orthorhombic tridymite (SiO2) [C2221, #20] (+3% uniaxial strain along [010]) was studied in HSE06+D3(BJ)-ATM, where its computed minimum direct band gap equals 7.316 eV. Experimentally, unstrained SiO2 (P42/mnm) has an optical gap of 8.75 eV (single crystal, 290 K, optical absorption threshold).